DFT results

We ran r2SCAN+rVV10 on PtSnSe4 [P2/m] (no spin) and found that its ΔH_f is -0.5 eV atom⁻¹. We ran r2SCAN on ZrNb3Fe8 [P-3m1] and found that its cell volume per atom is 14 A^3/atom. When the (102) surface of BaCu2S2 [I4/mmm] is calculated with r2SCAN, the specific surface energy is 0.5 J m-2. We ran r2SCAN on Mg9Nb7O24 [R3] and found that its shear modulus of elasticity is 82 GPa and its E is 213 GPa. We ran r2SCAN+rVV10 on PrBi2O4Cl [P4/mmm] and found that its density is 7.87 g cm⁻³ and its E_hull (compound itself excluded from the hull) is -56 meV/atom. We ran r2SCAN+rVV10 on Y2Cu3As4 [R-3m] and found that its density is 6.26 g cm⁻³, its E_hull (compound itself excluded from the hull) is 233 meV/atom, its cohesive energy is 4.32 eV atom⁻¹ and its density of states at the Fermi energy is 0.36 per eV per atom. We ran r2SCAN+rVV10 on InAlSn3N4 [R3m] and found that its density is 6.49 g cm⁻³, its E_hull (compound itself excluded from the hull) is 120 meV/atom, its cohesive energy is 4.29 eV atom⁻¹ and its density of states at the Fermi energy is 0.11 per eV per atom. When MnCr2O6 [P4_2/mnm] is calculated with r2SCAN+U, the density is 5.00 g cm⁻³, the E_hull (compound itself excluded from the hull) is 15 meV/atom and the density of states at the Fermi energy is 0.09 per eV per atom. When TiTa7Fe4Ir6Sn8 [P-421m] is calculated with r2SCAN, the density is 12.73 g cm⁻³, the E_hull (compound itself excluded from the hull) is 41 meV/atom, the cohesive energy is 6.11 eV atom⁻¹ and the density of states at the Fermi energy is 0.19 per eV per atom. When CsRuClO6 [P-1] is calculated with r2SCAN (remark: the magnetic order is undecided), the magnetic moment is 0.0 μ_B/atom. We ran r2SCAN+U on BeMnO2 [Pna2_1] and found that its shear modulus of elasticity is 70 GPa and its E is 183 GPa. When Mg2Si (Fm-3m) is measured, the volume is 21.22 Å³/atom (diffraction). When beta-Mg2Si is calculated with r2SCAN+rVV10, the cell volume per atom is 21 A^3/atom. When a Mg2CdTe3(33-1) slab [Cc] is calculated with r2SCAN+rVV10, the specific surface energy is 0.4 J m-2. We ran r2SCAN+DMFT at 600 K with a fixed double counting, paramagnetic on TiFeZn2 [F-43m] (double counting: fixed, bands: r2scan, kelvin: 600) and found that its DMFT gap in the paramagnetic phase is 0.0 eV, its largest long-lived local moment of the paramagnet along a single axis from dynamical mean-field theory is 1.07 Bohr magnetons and its largest equal-time local moment along one axis in DMFT is 1.89 Bohr magnetons. We ran r2SCAN+rVV10 on HfO(NO3)2 [P2_1] and found that its cell volume per atom is 14 A^3/atom. We ran r2SCAN+rVV10, harmonic on Nb4P3N [P6_3/mmc] and found that its min ω_opt(Γ) (r2SCAN, < 0 if imaginary) is 67 cm⁻¹, its highest Γ-point phonon frequency without LO-TO splitting (r2SCAN) is 532 cm⁻¹, its lowest r2SCAN vibrational frequency among modes that double the unit cell (negative for an imaginary mode) is 35 cm⁻¹, its softest unstable phonon frequency calculated with the r2SCAN functional (negative, or 0 if there is none) is 0 cm⁻¹, its upper limit of the r2SCAN phonon spectrum is 543 cm⁻¹ and its centre of gravity of the r²SCAN vibrational density of states is 284 cm⁻¹. When FeSi2P4 [Pnnm] is calculated with r2SCAN+rVV10, the density is 3.56 g cm⁻³ and the cohesive energy is 4.39 eV atom⁻¹. We ran r2SCAN+U on Cu5O4 [P-1] and found that its cell volume per atom is 11 A^3/atom. When Pt3GeSe5 [Cm] is calculated with r2SCAN+rVV10, the ΔH_f is -0.4 eV atom⁻¹. When FeSiO4 [Cmcm] is calculated with r2SCAN+U, the magnetic moment is 0.7 μ_B/atom. We ran r2SCAN+rVV10 on Cu2Co3SnS8 [R-3m] and found that its cell volume per atom is 16 A^3/atom. We ran r2SCAN on TiZnSn6 [P3m1] and found that its cell volume per atom is 29 A^3/atom. When TaVO4 [I4_1md] is calculated with r2SCAN+U, the density is 7.38 g cm⁻³ and the E_hull (compound itself excluded from the hull) is -46 meV/atom. When SrCaPd2O5 [P-1] is calculated with r2SCAN, the ΔH_f is -1.7 eV atom⁻¹. We ran r2SCAN on Cr3SnS8 [R-3m] and found that its r²SCAN-calculated μ_0M_s is 0.31 T. When La3Au5Si2 [Cm] is calculated with PET-MAD, harmonic, on a structure that the potential relaxed and DFT didn't, the MLIP-predicted lowest ω_opt(Γ) (< 0 if imaginary) is 30 cm⁻¹, the MLIP highest zone-center phonon frequency without the non-analytical correction is 307 cm⁻¹, the lowest cell-doubling zone-boundary phonon frequency (MLIP, imaginary modes shown as negative) is 16 cm⁻¹, the frequency of the most unstable phonon mode with a machine-learned interatomic potential (negative, or 0 if all modes are stable) is 0 cm⁻¹, the highest phonon wavenumber calculated with a machine-learning force field is 309 cm⁻¹ and the average vibrational frequency calculated with a machine-learned force field is 114 cm⁻¹. When Mg4BAsSe4 [Cmc2_1] is calculated with PET-MAD, harmonic, on a structure that the potential relaxed and DFT didn't, the MLIP-predicted lowest ω_opt(Γ) (< 0 if imaginary) is 14 cm⁻¹, the MLIP highest zone-center phonon frequency without the non-analytical correction is 689 cm⁻¹, the lowest cell-doubling zone-boundary phonon frequency (MLIP, imaginary modes shown as negative) is 7 cm⁻¹, the frequency of the most unstable phonon mode with a machine-learned interatomic potential (negative, or 0 if all modes are stable) is 0 cm⁻¹, the highest phonon wavenumber calculated with a machine-learning force field is 689 cm⁻¹ and the average vibrational frequency calculated with a machine-learned force field is 215 cm⁻¹. We ran r2SCAN+rVV10 on CrFe3As3 [Pnma] and found that its magnetic moment is 0.0 μ_B/atom. When LaYNiS5 [C2/m] is calculated with r2SCAN+rVV10, the cell volume per atom is 21 A^3/atom. We ran r2SCAN on GdZrO4 [P-1] and found that its cell volume per atom is 13 A^3/atom. When ZnZrN [P3m1] is calculated with r2SCAN, the cell volume per atom is 15 A^3/atom. When a Ti2CrGa5(113) slab [P4/mmm] is calculated with r2SCAN, the work function is 4.3 eV.